Calculated properties

Crystal, Space group, Case, Method, Remark, Result, observed
rhombohedral InAl3AsSb3, "R3m, rhombohedral", -, GGA-PBEsol, -, average volume per atom 28.7 Å3/atom, -
VNi2Si2, P4/mbm, -, SOGGA11, -, mean density of states in a window of roughly ±0.2 eV centred on E_F 0.824 states/eV per atom, -
hexagonal PtAu3, "P-6m2, hexagonal", -, optB88-vdW, -, mean density of states in a window of roughly ±0.2 eV centred on E_F 0.393 states/eV per atom; average v_F 8.902 10⁵ m/s, -
cubic Na3AuO, "Pm-3m, cubic", -, BLYP+D3(BJ), without LO-TO splitting, highest-frequency Γ mode without LO–TO splitting 445 1/cm, -
hexagonal Y3ZnNiCuAl3, "P-6, hexagonal", -, PET-OMat-S (machine-learned potential), -, second-order elastic constant C44 58.06 GPa; Poisson's ratio ν_H in the Hill approximation 0.308; longitudinal acoustic velocity (polycrystalline average) 4.927 km/s; transverse wave speed c_T in a polycrystalline solid 2.595 km/s; Debye temperature Θ_D from the average sound velocity 322.2 K, -
trigonal Ga2Al4AsSb5, "P3m1, trigonal", -, PET-OMat-S (machine-learned potential), -, Hill-averaged shear modulus G_H 29.42 GPa; E_VRH 73.68 GPa; second-order elastic constant C11 93.37 GPa; second-order elastic constant C12 29.84 GPa; second-order elastic constant C13 24.44 GPa; second-order elastic constant C33 102.0 GPa, -
hexagonal VSi2, -, -, rMS-RPBEl, -, average volume per atom 12.7 Å3/atom, volume 12.82 Å³/atom (diffraction)
tetragonal BaCu2O2, "I4_1/amd, tetragonal", "+2.25% shear, axes [001] and [100]", rigid-ion Morse (force field), doubtful: it relaxed to a cell whose proportions differ from the given one's by over 8%, strain energy 0.380 meV/atom; τ 0.336 GPa, -
monoclinic InGa3BAs5, "Cm, monoclinic", -, HSE, -, theoretical bandgap 1.02 eV, -
trigonal TaV3C2N2, "P3m1, trigonal", -, GGA-PBEsol, -, average volume per atom 9.4 Å3/atom, -
BaSr2CoSi2O8, P-3m1, -, r2SCAN+rVV10, -, directional harmonic mean hole mass ⟨1/m_h*⟩⁻¹ 4.096 m₀; highest spin moment of any atom 2.668 μB, -
hexagonal RbKLiP, "P6_3mc, hexagonal", -, HSE, -, theoretical bandgap 0.75 eV, -
Ta3Sn2PbSe6, P-62m, -, DFT-LDA, doubtful: it includes the strain energy of another functional's geometry, formation energy referenced to the P-6m2 phases of TaSnSe2 and TaPbSe2 2.234 meV/atom, -
orthorhombic Cs4KClI4, "Immm, orthorhombic", -, GGA-PBEsol, -, Debye temperature Θ_D from the average sound velocity 105.0 K, -
tetragonal YVO4, "I4_1/amd, tetragonal", "under biaxial strain of -4.5% in the (001) plane, other dimensions fixed", r²SCAN, -, theoretical min. direct gap 3.411 eV, "unstrained YVO4 (zircon, I41/amd): band gap 3.8 eV (single crystal, optical absorption and reflectance)"
tetragonal TiAu4, "I4/m, tetragonal", uniaxial [100] strain of +1.5%, r2SCAN-L, -, average volume per atom 17.4 Å3/atom, -